First-principles data

AgLiTe (space group Cmme) / PBEsol / cell volume per atom: 26 Å³/atom
AlBN₂ (space group Pmc2₁), biaxial ε∥ = -2.4%, (100) plane / PBEsol / cell volume per atom: 8 Å³/atom
Pt3Pd2 (space group P-3m1) / r2SCAN / cell volume per atom: 15 Å³/atom
TiTe (space group P6̄m2) / revTPSS / cell volume per atom: 21 Å³/atom; vs experimental value: TiTe (P63/mmc): volume 20.34 Å³/atom (diffraction)
InAl5N6 (space group P31m) / PET-OMAD-S (machine-learned potential) / cell volume per atom: 11 Å³/atom
CaLaCdCu (space group F-43m) / PET-OMAD-S (machine-learned potential) / cell volume per atom: 25 Å³/atom
WMo₃S₁₂ (space group P1) / PBEsol / cell volume per atom: 24 Å³/atom
Ga₅P₃Sb₂ (space group R3m) / r2SCAN+SOC / cell volume per atom: 24 Å³/atom
Mn (space group R3̄m), 5 GPa / rev-vdW-DF2 / cell volume per atom: 10 Å³/atom; vs experimental value: Mn (I-43m) at ambient pressure: volume 12.21 Å³/atom (298 K, diffraction)
Ti₃Zr₃Ge₂P (space group P6̄2m) / r2SCAN / cell volume per atom: 18 Å³/atom
HgMgZn2SeTe3 (space group Pm) / MACE-MPA-0 (machine-learned potential) / cell volume per atom: 31 Å³/atom
Ni₂ZrMg (space group Immm) / mBEEF / cell volume per atom: 15 Å³/atom